Formula  Symmetry  Case  Method  Calculated band gap [eV]  lab value
orthorhombic Cu3Pt3Rh2  C222  -  LDA  0.00  -
monoclinic Co7Nb2  C2/m  +1.6% (100) biaxial strain  PBEsol  0.00  -
PbS  P63mc  -2% biaxial strain in the (0001) plane  r2SCAN0  1.87  unstrained PbS (phase not stated): band gap = 0.4 eV (195 K)
rhombohedral AgF6InLi2  R3  at the lattice parameters of NaLi2InF6  evGW0@r2SCAN  5.72  -
rhombohedral BiPS6Sn  R3  -  r2SCAN+rVV10  0.81  -
Sr2Mn2CP2  C2/m  -  optB88-vdW  0.00  -
rhombohedral AgBiIn  R3m  -  optB88-vdW  0.00  -
trigonal Al2C2Cr3Ta  P3m1  -  HSEsol+SOC  0.00  -
rhombohedral O2RbSm  R-3m  ε_[0001] = +0.75%, uniaxial  PBEsol  0.00  -
tetragonal La3Si2  P4/mbm  -  rev-vdW-DF2+U  0.00  -
hexagonal KNaRb4Sb2  P-6m2  -  optB86b-vdW  0.16  -
ZnAg2SnS4  I222  -  HSE06  2.21  -
tetragonal GaNaTe2  P-4m2  ε_biax = +1% in the (001) plane, all other strains zero  vdW-DF-C09  0.21  -
cubic Ba4NaO12Ta3  Im-3m  -  LDA  2.99  -
orthorhombic thallium lead triiodide (TlPbI3)  Pnma  -  LAK  2.83  TlPbI3 (Cmcm): band gap = 2.23 eV (powder, 295 K, diffuse reflectance)
trigonal C7Ge8Si  P3m1  at 1 GPa  rev-vdW-DF2  0.00  -
BiAs2Te3  P-3m1  +3.6% shear strain between [1-100] and [0001]  PBEsol+D3(BJ)  0.00  -
monoclinic Au3C6CsK2  C2/m  -  PBEsol  1.96  -
tetragonal B2CdTe4  I422  -  MGGAC  0.00  -
ZrB12  Fm-3m  -  OFR2  0.00  band gap = 0 eV (a metal, no gap)
trigonal Ga2Mg2S5  P-3m1  -  rev-vdW-DF2  1.22  -
Zn2SnGeN4  Pmn21  +1.5% biaxial strain in the (010) plane  r2SCAN  0.92  -
orthorhombic CoCuNbW  Pmm2  -  MS-B86bl  0.00  -
CdHgSe2  Imma  -  HSE06  0.00  -
monoclinic silicon dioxide (SiO2)  C2/m  -  HSE06  8.00  SiO2 (phase not stated): band gap = 9.0 eV (300 K)
Mo2N  I41/amd  +0.8% uniaxial strain along [110]  r2SCAN  0.00  unstrained Mo2N (phase not stated): band gap = 0 eV (a metal, no gap)
monoclinic As2Au2K3Na  Pm  at 2 GPa  HSE06  1.36  -
Ag3ClI2  Imm2  -  r2SCAN  1.65  -
C4H6Se2  P21/c  -  LDA  1.18  -
BaSrTi2O6  P4/mmm  +0.8% biaxial strain in the (001) plane  HSE06  3.20  Ba0.5Sr0.5TiO3 (alloy, Pm-3m): optical gap = 3.05 eV (film, spin-coated at 5500 rpm on Si, annealed at 850 C, Tauc plot from reflectance)
trigonal Ba3NbO9SrTa  P3m1  +2% (0001) biaxial strain  PBEsol  3.02  -
trigonal C2Hf3ScTe2  P3m1  -  HSE06  0.00  -